First-principles data

According to PET-OMat-S (machine-learned potential), cubic TiRu3 (Pm-3m) has a lowest q = 0 optical phonon frequency ν_opt (minus sign if imaginary) of 113.5 cm⁻¹.
According to rVV10, hexagonal Ca3As2P (P-62m) has a near-Fermi-level density of states (DOS, window half-width ≈ 0.4 eV) of 0.089 states/eV per atom.
According to optPBE-vdW, trigonal SiGeBi2Se6 (P31m) has a CBM effective mass of 0.15 m0.
According to PBEsol, tetragonal TiPdNiAu (I-4m2) has a bulk modulus K of 200 GPa.
According to TM, tetragonal TaAgGe2 (P4/nmm) has a formation energy from the elements of -0.15 eV per atom.
At the HSE06 level, Ti4Bi2Sb5As (Amm2) (+2.4% biaxial strain in the (010) plane, other dimensions held) shows a calculated band gap Eg of 0.00 eV.
At the r2SCAN level, MgZnO2 (R-3m) shows an atomic volume of 9.5 Å^3/atom.
Experiment gives Ag3P11 (Cm) a volume of 20.31 Å³/atom (diffraction). At the PBEsol level, monoclinic Ag3P11 (Cm) shows an atomic volume of 19.8 Å^3/atom.
According to HSE06, trigonal Hg4OTe3 (P3m1) has a calculated band gap Eg of 0.00 eV.
At the r2SCAN level, Ti8ZnPt3 (C2/m) shows a near-Fermi-level density of states (DOS, window half-width ≈ 0.4 eV) of 0.677 states/eV per atom, a maximum phonon frequency at Γ (simulation cell) of 328.3 cm⁻¹ and a ΔH_mix relative to Ti2Pt (I4/mmm) and Ti2Zn (I4/mmm) of -0.700 meV atom⁻¹.
At the r2SCAN+D3(BJ)-ATM level, Ga3SiCN3 (Pm) shows a static dielectric constant of 10.0.
According to BLYP, rhombohedral CsK2InCl6 (R-3) has a formation energy from the elements of -1.73 eV per atom.
According to LDA, tetragonal CsMg4PAs2 (P4/mmm) ((100) plane strained biaxially by -2%) has an atomic volume of 23.9 Å^3/atom.
At the r2SCAN level, tetragonal Mn3Pt2 (P4/mmm) (remark: not the ground state; doubtful) shows a lowest q = 0 optical phonon frequency ν_opt (minus sign if imaginary) of 51.52 cm⁻¹.
According to MS-B86bl, tetragonal LiAg4F5 (I4/m) (remark: doubtful: it includes the strain energy of another functional's geometry) has a formation energy from the elements of -1.16 eV per atom.
At the PBEsol level, Ga4AlN4As (I-4m2) (at 5 GPa) shows a lowest q = 0 optical phonon frequency ν_opt (minus sign if imaginary) of 65.91 cm⁻¹.
According to AM05, L12 Pd3Sn (Pm-3m) ((001) plane strained biaxially by +3.6%) has a lowest q = 0 optical phonon frequency ν_opt (minus sign if imaginary) of 83.48 cm⁻¹.
According to PBEsol, InFeVBr6 (P312) (remark: not the ground state; without LO-TO splitting) has an ω_max(Γ) of 252 cm⁻¹.
According to HSE06, hexagonal V4C2PS (P-6m2) (remark: doubtful: it includes the strain energy of another functional's geometry) has a formation energy from the elements of -0.83 eV per atom.
At the r2SCAN level, triclinic Zn3HgW2O8 (P1) (-2.4% uniaxial strain parallel to [001]) shows a lowest q = 0 optical phonon frequency ν_opt (minus sign if imaginary) of 30.50 cm⁻¹, an average ε∞ of 6.442 and a direction-averaged n(0) of 2.538.
At the r2SCAN level, hexagonal Zr3V3SiAs2 (P-62m) (lattice parameters set to Zr3Ti3SiAs2 values) shows a near-Fermi-level density of states (DOS, window half-width ≈ 0.2 eV) of 0.525 states/eV per atom, an electron spin polarization in an energy window around EF of 8.14 % and a largest on-site spin moment of 1.560 μ_B.
According to rVV10, Sb4O2S2TeSe (Cm) has a hole effective mass (harmonic mean over directions) of 0.447 m0, a GH of 14.72 GPa, a Young's modulus E in the Hill approximation of 37.46 GPa, a maximum phonon frequency at Γ (simulation cell) of 540.4 cm⁻¹, a ΔH_mix relative to Sb2OSSe (C2/m) and Sb2OSTe (C2/m) of 3.123 meV atom⁻¹ and a Hill-averaged Poisson ratio of 0.273.
According to PET-OMAD-S+D3(BJ) (machine-learned potential), rhombohedral In3Ga2Al2As7 (R3m) (remark: without LO-TO splitting) has an ω_max(Γ) of 371 cm⁻¹.
At the r2SCAN+rVV10 level, Fe3PbSb2 (P-6m2) shows a near-Fermi-level density of states (DOS, window half-width ≈ 0.2 eV) of 0.470 states/eV per atom, an electron spin polarization in an energy window around EF of -29.18 % and a largest on-site spin moment of 2.861 μ_B.